First-principles data

Within a learned potential, harmonic, on a structure that the potential relaxed and DFT didn't, nitrogen trifluoride (I-43m) is found to have a lowest Γ-point optical phonon frequency from a machine-learned potential (negative if imaginary) of -47 1/cm, a highest Γ-point phonon frequency without LO-TO splitting (machine-learning potential) of 1057 1/cm, a phonon ω_min over cell-doubling q (ML potential, < 0 if imaginary) of -40 1/cm, a most negative phonon frequency (MLIP, 0 if no imaginary modes) of -47 1/cm and a highest phonon wavenumber calculated with a machine-learning force field of 1064 1/cm. Within a learned potential, harmonic, on a structure that the potential relaxed and DFT didn't, tantalum monoboride (Pmma) is found to have a lowest Γ-point optical phonon frequency from a machine-learned potential (negative if imaginary) of 120 1/cm, a highest Γ-point phonon frequency without LO-TO splitting (machine-learning potential) of 981 1/cm, a phonon ω_min over cell-doubling q (ML potential, < 0 if imaginary) of -84 1/cm, a most negative phonon frequency (MLIP, 0 if no imaginary modes) of -84 1/cm and a highest phonon wavenumber calculated with a machine-learning force field of 992 1/cm. Within a learned potential, harmonic, on a structure that the potential relaxed and DFT didn't, LiMgBN2 (I-4m2) is found to have a lowest Γ-point optical phonon frequency from a machine-learned potential (negative if imaginary) of 262 1/cm, a highest Γ-point phonon frequency without LO-TO splitting (machine-learning potential) of 1717 1/cm, a phonon ω_min over cell-doubling q (ML potential, < 0 if imaginary) of 67 1/cm, a most negative phonon frequency (MLIP, 0 if no imaginary modes) of 0 1/cm, a highest phonon wavenumber calculated with a machine-learning force field of 1902 1/cm and an average phonon frequency from a machine-learning interatomic potential of 539 1/cm. Within a learned potential, harmonic, on a structure that the potential relaxed and DFT didn't, Na3C6S (Pmmm) is found to have a lowest Γ-point optical phonon frequency from a machine-learned potential (negative if imaginary) of -18 1/cm, a highest Γ-point phonon frequency without LO-TO splitting (machine-learning potential) of 1490 1/cm, a phonon ω_min over cell-doubling q (ML potential, < 0 if imaginary) of -47 1/cm, a most negative phonon frequency (MLIP, 0 if no imaginary modes) of -47 1/cm and a highest phonon wavenumber calculated with a machine-learning force field of 1501 1/cm. Within a learned potential, harmonic, on a structure that the potential relaxed and DFT didn't, silica (C2/c) is found to have a lowest Γ-point optical phonon frequency from a machine-learned potential (negative if imaginary) of 85 1/cm, a highest Γ-point phonon frequency without LO-TO splitting (machine-learning potential) of 1261 1/cm, a phonon ω_min over cell-doubling q (ML potential, < 0 if imaginary) of 57 1/cm, a most negative phonon frequency (MLIP, 0 if no imaginary modes) of 0 1/cm, a highest phonon wavenumber calculated with a machine-learning force field of 1292 1/cm and an average phonon frequency from a machine-learning interatomic potential of 575 1/cm. As measured, SiO2 (P42/mnm) has a highest zone-centre phonon of 966.2 cm⁻¹ (Raman). Within a learned potential, harmonic, on a structure that the potential relaxed and DFT didn't, CaTi2O5 (C2/c) is found to have a lowest Γ-point optical phonon frequency from a machine-learned potential (negative if imaginary) of 95 1/cm, a highest Γ-point phonon frequency without LO-TO splitting (machine-learning potential) of 793 1/cm, a phonon ω_min over cell-doubling q (ML potential, < 0 if imaginary) of 76 1/cm, a most negative phonon frequency (MLIP, 0 if no imaginary modes) of 0 1/cm, a highest phonon wavenumber calculated with a machine-learning force field of 941 1/cm and an average phonon frequency from a machine-learning interatomic potential of 384 1/cm. NaMg5CdInO8 (Immm) was studied in a learned potential, harmonic, on a structure that the potential relaxed and DFT didn't, where its lowest Γ-point optical phonon frequency from a machine-learned potential (negative if imaginary) equals 128 1/cm, its highest Γ-point phonon frequency without LO-TO splitting (machine-learning potential) equals 621 1/cm, its phonon ω_min over cell-doubling q (ML potential, < 0 if imaginary) equals 105 1/cm, its most negative phonon frequency (MLIP, 0 if no imaginary modes) equals 0 1/cm, its highest phonon wavenumber calculated with a machine-learning force field equals 700 1/cm and its average phonon frequency from a machine-learning interatomic potential equals 343 1/cm. Within a learned potential, harmonic, on a structure that the potential relaxed and DFT didn't, Zn3Ge2 (R-3c) is found to have a lowest Γ-point optical phonon frequency from a machine-learned potential (negative if imaginary) of 50 1/cm, a highest Γ-point phonon frequency without LO-TO splitting (machine-learning potential) of 212 1/cm, a phonon ω_min over cell-doubling q (ML potential, < 0 if imaginary) of -15 1/cm, a most negative phonon frequency (MLIP, 0 if no imaginary modes) of -15 1/cm and a highest phonon wavenumber calculated with a machine-learning force field of 212 1/cm. Within a learned potential, harmonic, on a structure that the potential relaxed and DFT didn't, zirconium monoxide (C2/m) is found to have a lowest Γ-point optical phonon frequency from a machine-learned potential (negative if imaginary) of 132 1/cm, a highest Γ-point phonon frequency without LO-TO splitting (machine-learning potential) of 540 1/cm, a phonon ω_min over cell-doubling q (ML potential, < 0 if imaginary) of 73 1/cm, a most negative phonon frequency (MLIP, 0 if no imaginary modes) of 0 1/cm, a highest phonon wavenumber calculated with a machine-learning force field of 544 1/cm and an average phonon frequency from a machine-learning interatomic potential of 305 1/cm. Within a learned potential, harmonic, on a structure that the potential relaxed and DFT didn't, CrNbO4 (Pnc2) is found to have a lowest Γ-point optical phonon frequency from a machine-learned potential (negative if imaginary) of 154 1/cm, a highest Γ-point phonon frequency without LO-TO splitting (machine-learning potential) of 879 1/cm, a phonon ω_min over cell-doubling q (ML potential, < 0 if imaginary) of 98 1/cm, a most negative phonon frequency (MLIP, 0 if no imaginary modes) of 0 1/cm, a highest phonon wavenumber calculated with a machine-learning force field of 880 1/cm and an average phonon frequency from a machine-learning interatomic potential of 409 1/cm. LaTiTaO6 (P312) was studied in a learned potential, harmonic, on a structure that the potential relaxed and DFT didn't, where its lowest Γ-point optical phonon frequency from a machine-learned potential (negative if imaginary) equals -32 1/cm, its highest Γ-point phonon frequency without LO-TO splitting (machine-learning potential) equals 767 1/cm, its phonon ω_min over cell-doubling q (ML potential, < 0 if imaginary) equals -11 1/cm, its most negative phonon frequency (MLIP, 0 if no imaginary modes) equals -32 1/cm and its highest phonon wavenumber calculated with a machine-learning force field equals 780 1/cm. Within a learned potential, harmonic, on a structure that the potential relaxed and DFT didn't, SeO2 (P212121) is found to have a lowest Γ-point optical phonon frequency from a machine-learned potential (negative if imaginary) of 48 1/cm, a highest Γ-point phonon frequency without LO-TO splitting (machine-learning potential) of 993 1/cm, a phonon ω_min over cell-doubling q (ML potential, < 0 if imaginary) of 34 1/cm, a most negative phonon frequency (MLIP, 0 if no imaginary modes) of 0 1/cm, a highest phonon wavenumber calculated with a machine-learning force field of 1007 1/cm and an average phonon frequency from a machine-learning interatomic potential of 372 1/cm. Within a learned potential, harmonic, on a structure that the potential relaxed and DFT didn't, CoOs7Si8 (Pm-3m) is found to have a lowest Γ-point optical phonon frequency from a machine-learned potential (negative if imaginary) of 99 1/cm, a highest Γ-point phonon frequency without LO-TO splitting (machine-learning potential) of 515 1/cm, a phonon ω_min over cell-doubling q (ML potential, < 0 if imaginary) of 68 1/cm, a most negative phonon frequency (MLIP, 0 if no imaginary modes) of 0 1/cm, a highest phonon wavenumber calculated with a machine-learning force field of 515 1/cm and an average phonon frequency from a machine-learning interatomic potential of 235 1/cm. K2Na2Ta3WO12 (P-4m2) was studied in a learned potential, harmonic, on a structure that the potential relaxed and DFT didn't, where its lowest Γ-point optical phonon frequency from a machine-learned potential (negative if imaginary) equals -38 1/cm, its highest Γ-point phonon frequency without LO-TO splitting (machine-learning potential) equals 961 1/cm, its phonon ω_min over cell-doubling q (ML potential, < 0 if imaginary) equals -41 1/cm, its most negative phonon frequency (MLIP, 0 if no imaginary modes) equals -41 1/cm and its highest phonon wavenumber calculated with a machine-learning force field equals 961 1/cm. CoNiB2 (P21/m) was studied in a learned potential, harmonic, on a structure that the potential relaxed and DFT didn't, where its lowest Γ-point optical phonon frequency from a machine-learned potential (negative if imaginary) equals 197 1/cm, its highest Γ-point phonon frequency without LO-TO splitting (machine-learning potential) equals 801 1/cm, its phonon ω_min over cell-doubling q (ML potential, < 0 if imaginary) equals 126 1/cm, its most negative phonon frequency (MLIP, 0 if no imaginary modes) equals 0 1/cm, its highest phonon wavenumber calculated with a machine-learning force field equals 802 1/cm and its average phonon frequency from a machine-learning interatomic potential equals 400 1/cm. Within a learned potential, harmonic, on a structure that the potential relaxed and DFT didn't, Na2Pd5AuHg10 (Immm) (element: Na) is found to have a lowest Γ-point optical phonon frequency from a machine-learned potential (negative if imaginary) of 27 1/cm, a highest Γ-point phonon frequency without LO-TO splitting (machine-learning potential) of 226 1/cm, a phonon ω_min over cell-doubling q (ML potential, < 0 if imaginary) of 9 1/cm, a most negative phonon frequency (MLIP, 0 if no imaginary modes) of 0 1/cm, a highest phonon wavenumber calculated with a machine-learning force field of 226 1/cm and an average phonon frequency from a machine-learning interatomic potential of 93 1/cm. BaTa2Si4O14 (Pc) was studied in a learned potential, harmonic, on a structure that the potential relaxed and DFT didn't, where its lowest Γ-point optical phonon frequency from a machine-learned potential (negative if imaginary) equals 63 1/cm, its highest Γ-point phonon frequency without LO-TO splitting (machine-learning potential) equals 1247 1/cm, its phonon ω_min over cell-doubling q (ML potential, < 0 if imaginary) equals 48 1/cm, its most negative phonon frequency (MLIP, 0 if no imaginary modes) equals 0 1/cm, its highest phonon wavenumber calculated with a machine-learning force field equals 1310 1/cm and its average phonon frequency from a machine-learning interatomic potential equals 478 1/cm. Within a learned potential, harmonic, on a structure that the potential relaxed and DFT didn't, Na2CaMnF6 (P21/c) is found to have a lowest Γ-point optical phonon frequency from a machine-learned potential (negative if imaginary) of -63 1/cm, a highest Γ-point phonon frequency without LO-TO splitting (machine-learning potential) of 458 1/cm, a phonon ω_min over cell-doubling q (ML potential, < 0 if imaginary) of -43 1/cm, a most negative phonon frequency (MLIP, 0 if no imaginary modes) of -63 1/cm and a highest phonon wavenumber calculated with a machine-learning force field of 489 1/cm. Within a learned potential, harmonic, on a structure that the potential relaxed and DFT didn't, Cs4Pt (P21/m) is found to have a lowest Γ-point optical phonon frequency from a machine-learned potential (negative if imaginary) of 12 1/cm, a highest Γ-point phonon frequency without LO-TO splitting (machine-learning potential) of 190 1/cm, a phonon ω_min over cell-doubling q (ML potential, < 0 if imaginary) of 5 1/cm, a most negative phonon frequency (MLIP, 0 if no imaginary modes) of 0 1/cm, a highest phonon wavenumber calculated with a machine-learning force field of 190 1/cm and an average phonon frequency from a machine-learning interatomic potential of 45 1/cm. AgMg2GaSe4 (Pmn21) was studied in a learned potential, harmonic, on a structure that the potential relaxed and DFT didn't, where its lowest Γ-point optical phonon frequency from a machine-learned potential (negative if imaginary) equals 32 1/cm, its highest Γ-point phonon frequency without LO-TO splitting (machine-learning potential) equals 311 1/cm, its phonon ω_min over cell-doubling q (ML potential, < 0 if imaginary) equals 31 1/cm, its most negative phonon frequency (MLIP, 0 if no imaginary modes) equals 0 1/cm, its highest phonon wavenumber calculated with a machine-learning force field equals 337 1/cm and its average phonon frequency from a machine-learning interatomic potential equals 170 1/cm. aluminum antimonide (Pm-3n) was studied in a learned potential, harmonic, on a structure that the potential relaxed and DFT didn't, where its lowest Γ-point optical phonon frequency from a machine-learned potential (negative if imaginary) equals 38 1/cm, its highest Γ-point phonon frequency without LO-TO splitting (machine-learning potential) equals 377 1/cm, its phonon ω_min over cell-doubling q (ML potential, < 0 if imaginary) equals 29 1/cm, its most negative phonon frequency (MLIP, 0 if no imaginary modes) equals 0 1/cm, its highest phonon wavenumber calculated with a machine-learning force field equals 377 1/cm and its average phonon frequency from a machine-learning interatomic potential equals 193 1/cm. Experimentally, AlSb (F-43m) has a highest zone-centre phonon of 319 cm⁻¹ (infrared reststrahlen reflectivity). Ba6RhPdBi (P312) was studied in a learned potential, harmonic, on a structure that the potential relaxed and DFT didn't, where its lowest Γ-point optical phonon frequency from a machine-learned potential (negative if imaginary) equals 15 1/cm, its highest Γ-point phonon frequency without LO-TO splitting (machine-learning potential) equals 103 1/cm, its phonon ω_min over cell-doubling q (ML potential, < 0 if imaginary) equals -15 1/cm, its most negative phonon frequency (MLIP, 0 if no imaginary modes) equals -15 1/cm and its highest phonon wavenumber calculated with a machine-learning force field equals 106 1/cm. PdF2-type zinc fluoride was studied in a learned potential, harmonic, on a structure that the potential relaxed and DFT didn't, where its lowest Γ-point optical phonon frequency from a machine-learned potential (negative if imaginary) equals 99 1/cm, its highest Γ-point phonon frequency without LO-TO splitting (machine-learning potential) equals 466 1/cm, its phonon ω_min over cell-doubling q (ML potential, < 0 if imaginary) equals 91 1/cm, its most negative phonon frequency (MLIP, 0 if no imaginary modes) equals 0 1/cm, its highest phonon wavenumber calculated with a machine-learning force field equals 519 1/cm and its average phonon frequency from a machine-learning interatomic potential equals 271 1/cm. Measurements on ZnF2 (rutile, P42/mnm) find a highest zone-centre phonon of 522 cm⁻¹ (B2g Raman). AlGeBr5 (Pnma) was studied in a learned potential, harmonic, on a structure that the potential relaxed and DFT didn't, where its lowest Γ-point optical phonon frequency from a machine-learned potential (negative if imaginary) equals -22 1/cm, its highest Γ-point phonon frequency without LO-TO splitting (machine-learning potential) equals 425 1/cm, its phonon ω_min over cell-doubling q (ML potential, < 0 if imaginary) equals -23 1/cm, its most negative phonon frequency (MLIP, 0 if no imaginary modes) equals -23 1/cm and its highest phonon wavenumber calculated with a machine-learning force field equals 431 1/cm. CoSnNb2O8 (C2/m) was studied in a learned potential, harmonic, on a structure that the potential relaxed and DFT didn't, where its lowest Γ-point optical phonon frequency from a machine-learned potential (negative if imaginary) equals 65 1/cm, its highest Γ-point phonon frequency without LO-TO splitting (machine-learning potential) equals 822 1/cm, its phonon ω_min over cell-doubling q (ML potential, < 0 if imaginary) equals 48 1/cm, its most negative phonon frequency (MLIP, 0 if no imaginary modes) equals 0 1/cm, its highest phonon wavenumber calculated with a machine-learning force field equals 846 1/cm and its average phonon frequency from a machine-learning interatomic potential equals 378 1/cm. LiBiSe2 (Fd-3m) (element: Li) was studied in a learned potential, harmonic, on a structure that the potential relaxed and DFT didn't, where its lowest Γ-point optical phonon frequency from a machine-learned potential (negative if imaginary) equals 30 1/cm, its highest Γ-point phonon frequency without LO-TO splitting (machine-learning potential) equals 232 1/cm, its phonon ω_min over cell-doubling q (ML potential, < 0 if imaginary) equals 33 1/cm, its most negative phonon frequency (MLIP, 0 if no imaginary modes) equals 0 1/cm, its highest phonon wavenumber calculated with a machine-learning force field equals 267 1/cm and its average phonon frequency from a machine-learning interatomic potential equals 124 1/cm. Within a learned potential, harmonic, on a structure that the potential relaxed and DFT didn't, Na3Mg6AlP6O24 (R-3c) (element: Mg) is found to have a lowest Γ-point optical phonon frequency from a machine-learned potential (negative if imaginary) of 85 1/cm, a highest Γ-point phonon frequency without LO-TO splitting (machine-learning potential) of 1171 1/cm, a phonon ω_min over cell-doubling q (ML potential, < 0 if imaginary) of 89 1/cm, a most negative phonon frequency (MLIP, 0 if no imaginary modes) of 0 1/cm, a highest phonon wavenumber calculated with a machine-learning force field of 1192 1/cm and an average phonon frequency from a machine-learning interatomic potential of 495 1/cm. Within a learned potential, harmonic, on a structure that the potential relaxed and DFT didn't, Na3LiBe2F8 (C2/c) (element: Na) is found to have a lowest Γ-point optical phonon frequency from a machine-learned potential (negative if imaginary) of 58 1/cm, a highest Γ-point phonon frequency without LO-TO splitting (machine-learning potential) of 948 1/cm, a phonon ω_min over cell-doubling q (ML potential, < 0 if imaginary) of 43 1/cm, a most negative phonon frequency (MLIP, 0 if no imaginary modes) of 0 1/cm, a highest phonon wavenumber calculated with a machine-learning force field of 979 1/cm and an average phonon frequency from a machine-learning interatomic potential of 341 1/cm. Within a learned potential, harmonic, on a structure that the potential relaxed and DFT didn't, Ti5Sn3 (P63/mcm) is found to have a lowest Γ-point optical phonon frequency from a machine-learned potential (negative if imaginary) of 81 1/cm, a highest Γ-point phonon frequency without LO-TO splitting (machine-learning potential) of 329 1/cm, a phonon ω_min over cell-doubling q (ML potential, < 0 if imaginary) of 49 1/cm, a most negative phonon frequency (MLIP, 0 if no imaginary modes) of 0 1/cm, a highest phonon wavenumber calculated with a machine-learning force field of 329 1/cm and an average phonon frequency from a machine-learning interatomic potential of 183 1/cm. trifluorosulfonium tetrafluoroborate (P213) was studied in a learned potential, harmonic, on a structure that the potential relaxed and DFT didn't, where its lowest Γ-point optical phonon frequency from a machine-learned potential (negative if imaginary) equals 36 1/cm, its highest Γ-point phonon frequency without LO-TO splitting (machine-learning potential) equals 1218 1/cm, its phonon ω_min over cell-doubling q (ML potential, < 0 if imaginary) equals 21 1/cm, its most negative phonon frequency (MLIP, 0 if no imaginary modes) equals 0 1/cm, its highest phonon wavenumber calculated with a machine-learning force field equals 1239 1/cm and its average phonon frequency from a machine-learning interatomic potential equals 436 1/cm. Gd2SnGeO7 (Imma) was studied in a learned potential, harmonic, on a structure that the potential relaxed and DFT didn't, where its lowest Γ-point optical phonon frequency from a machine-learned potential (negative if imaginary) equals 29 1/cm, its highest Γ-point phonon frequency without LO-TO splitting (machine-learning potential) equals 756 1/cm, its phonon ω_min over cell-doubling q (ML potential, < 0 if imaginary) equals 36 1/cm, its most negative phonon frequency (MLIP, 0 if no imaginary modes) equals 0 1/cm, its highest phonon wavenumber calculated with a machine-learning force field equals 776 1/cm and its average phonon frequency from a machine-learning interatomic potential equals 362 1/cm. BiCuSe2 (Fd-3m) (element: Cu) was studied in a learned potential, harmonic, on a structure that the potential relaxed and DFT didn't, where its lowest Γ-point optical phonon frequency from a machine-learned potential (negative if imaginary) equals 27 1/cm, its highest Γ-point phonon frequency without LO-TO splitting (machine-learning potential) equals 164 1/cm, its phonon ω_min over cell-doubling q (ML potential, < 0 if imaginary) equals -34 1/cm, its most negative phonon frequency (MLIP, 0 if no imaginary modes) equals -34 1/cm and its highest phonon wavenumber calculated with a machine-learning force field equals 173 1/cm.